According to DFT-r2SCAN, rhombohedral NiCdF$_{6}$ (R$\bar{3}$) (remark: doubtful: two programs disagree under PBEsol) has a spectral reflectance at 589 nm of 19.21 %, an index of refraction at 589 nm of 2.559 and an imaginary part of the refractive index at 589 nm of 0.056.
At the DFT-PBEsol level, a (010)-cut slab of ReFeP (about 8 Å thick, with Co for the outermost Fe) shows a work function of 5.12 eV.
At the MACE-MPA-0 (machine-learned potential) level, hexagonal Y$_{3}$MnAl$_{3}$Si$_{2}$ (P$\bar{6}$2m) (remark: not the ground state) shows an elastic tensor component C$_{44}$ of 80.76 GPa, a Poisson's ratio (Voigt–Reuss–Hill average) of 0.203, a polycrystalline longitudinal sound velocity of 6.123 km/s, a polycrystalline transverse sound velocity of 3.736 km/s and a θ$_{D}$^el of 458.5 K.
At the r²SCAN+rVV10 level, tetragonal Ni$_{9}$SiSb$_{2}$ (P4/mmm) shows an average DOS within approximately ±0.4 eV of the Fermi level of 0.672 states/eV per atom.
According to DFT-r2SCAN, a neutral Ru-on-Si antisite in RuCo3Si8 (Fmmm) (24-atom cell) has an average outward breathing displacement of the defect's nearest neighbours of 0.013 angstrom and a max. displacement of host atoms of 0.054 angstrom.
According to PET-OMAD-S (machine-learned potential), the (11$\bar{2}$0) surface plane of rhombohedral LiSbO$_{3}$ (R$\bar{3}$c) (10.4 Å film) has a surface energy per unit area of 1.44 J m-2.
At the DFT-PBEsol level, BeAg2SiTeSe3 (P1) shows a harmonic mean of the directional hole effective masses of 0.267 m0, a G$_{H}$ of 19.91 GPa, a Hill Young's modulus E$_{H}$ of 53.86 GPa, a highest Γ-point phonon frequency of the simulation cell of 472.1 1/cm, a median optical transition energy of 4.257 eV and a ΔE$_{mix}$ vs. I$\bar{4}$ BeAg$_{2}$SiTe$_{4}$ and I$\bar{4}$ BeAg$_{2}$SiSe$_{4}$ of 9.716 meV/atom.
According to SCAN+rVV10, triclinic VWO$_{5}$ (P1) has a net spin moment of 0.14 Bohr magnetons per atom.
At the DFT-HSE06 level, the point defect Ga$_\text{In}$ in triclinic CuInBrI$_{3}$ (P1) (1 in 5) shows a computed widest band gap in the vicinity of the Fermi level of 2.679 eV and a computed energy separation between the highest filled and lowest empty states of 2.679 eV.
According to MACE-MPA-0 (machine-learned potential), ZrHg (P4/mmm) has a cell volume per atom of 21.5 Å³/atom. As measured, ZrHg (P4/mmm) has a volume of 20.65 Å³/atom (diffraction).
According to DFT-PBEsol, the (100) surface of KLiCrO4 (I-4) (8.3 Å film) has a surface energy per unit area of 0.23 J m-2.
According to DFT-HSE06, monoclinic Ag$_{2}$Ga$_{2}$SSe$_{3}$ (C2) has an energy at which optical absorption first reaches 10 per micrometre of 3.086 eV, a spectral reflectance at 589 nm of 21.71 %, an index of refraction at 589 nm of 2.735, an imaginary part of the refractive index at 589 nm of 0.149, an index of refraction at 193 nm of 2.300 and an imaginary part of the refractive index at 193 nm of 1.494.
At the r²SCAN+SOC level, the point defect Lu$_\text{Y}$ (next to 2 Al, 10 Y and 1 Zn) in triclinic Y$_{8}$ZnAl$_{2}$ (P$\bar{1}$) (1 in 24) (remark: doubtful: it includes the strain energy of another functional's geometry) shows a substitutional energy of 0.10 eV.
At the HISS level, the (010) surface of Lu2S2Te (Immm) (10.4 Å film) shows a computed energy gap of 3.19 eV.
According to PET-OMat-S (machine-learned potential), the neutral point defect Vac$_\text{Ca}$ in trigonal CaCuBi (P31m) (27-atom cell, from the pure elements) has an energy of formation of 1.93 eV.
At the DFT-HSE06 level, the (100) surface plane of orthorhombic Pd$_{3}$Se$_{2}$ (Cmcm) (3.6 Å film) (remark: doubtful: it includes the strain energy of another functional's geometry) shows a surface energy per unit area of 0.12 J m-2.